Simulation summary

| compound | symmetry | system | experiment | functional | remark | result |
|---|---|---|---|---|---|---|
| CdHg2SSe2 | No. 36 | - | - | LC-ωPBE | - | calculated E_gap 5.15 eV |
| Ti2TaMo2 | R-3m | neutral Mo-on-Ta antisite, 35-atom cell | - | r2SCAN+rVV10 | - | D(E) averaged from about 0.4 eV below to about 0.4 eV above EF 1.038 states/eV per atom |
| (11-20)-oriented BaPtAl2 surface | No. 160 | 8.7 Å slab | - | HSE06 hybrid DFT | - | electron work function 3.06 eV |
| La2RuFeSi4 | No. 38 | - | - | HSE06 hybrid DFT | - | calculated E_gap 0.00 eV |
| KCuTe | P63/mmc | - | - | DFT (PBEsol) | - | calculated min. direct gap 0.656 eV |
| Be3N2 | - | (10-10)-oriented slab, thickness ≈ 7 Å, Zn substituted for the outermost Be | - | HISS | - | ionization energy 5.05 eV |
| Sc4ZnS2 | No. 63 | - | - | DFT (PBEsol) | doubtful: it relaxed to a cell whose proportions differ from the given one's by over 8% | D(E) averaged from about 0.4 eV below to about 0.4 eV above EF 0.665 states/eV per atom |
| Pd3Te4 | No. 141 | nickel dopant on a palladium site (Ni_{Pd}) (4-fold site), substitution level 1/12 | - | r2SCAN meta-GGA | - | unit-cell parameter a 7.910 Å; c lattice constant 11.22 Å; doped-site bond distance d_avg, averaged over the 4 nearest neighbours 2.488 Å; change in average atomic volume -1.353 % |
| CaMgInZn4 | No. 119 | - | - | DFT (PBEsol) | - | D(E) averaged from about 0.4 eV below to about 0.4 eV above EF 0.359 states/eV per atom; mixing energy relative to CaMg2Zn4 and CaIn2Zn4 in the I4/mmm structure -26.37 meV per atom |
| MgRuCo2C | No. 123 | neutral magnesium-on-cobalt antisite defect (Mg_{Co}), 30-atom host supercell, chemical potentials taken from the elemental phases | - | HSE06 hybrid DFT | doubtful: it includes the strain energy of another functional's geometry | E_f 1.63 eV |
| YNi4Ga6 | P-6m2 | neutral Ni vacancy (9-fold site), 33-atom cell | - | r2SCAN+rVV10 | - | D(E) averaged from about 0.4 eV below to about 0.4 eV above EF 0.359 states/eV per atom |
| BeSnPAs | No. 9 | - | - | vdW-DF-cx | - | calculated largest energy gap near the Fermi level 0.735 eV; calculated electronic gap between occupied and empty levels 0.735 eV |
| trirutile MgTa2O6 | - | copper dopant on a magnesium site (Cu_{Mg}), substitution level 1/4 | MgTa2O6 (P42/mnm): optical gap 4.28 eV (at an unstated temperature, from the absorption edge in transmission, on a single crystal) | HSE06 hybrid DFT | doubtful | calculated largest energy gap near the Fermi level 3.311 eV |
| PdPt3Si4 | No. 6 | - | - | HISS | - | calculated E_gap 0.00 eV |
| (110)-oriented Pt4Au5 surface | No. 139 | 12.1 Å slab | - | r2SCAN meta-GGA | doubtful | D(E) averaged from about 0.2 eV below to about 0.2 eV above EF 0.699 states/eV per atom |
| YSeS | No. 1 | - | - | HSE06 hybrid DFT | - | Debye temperature from elastic wave velocities 288.4 K |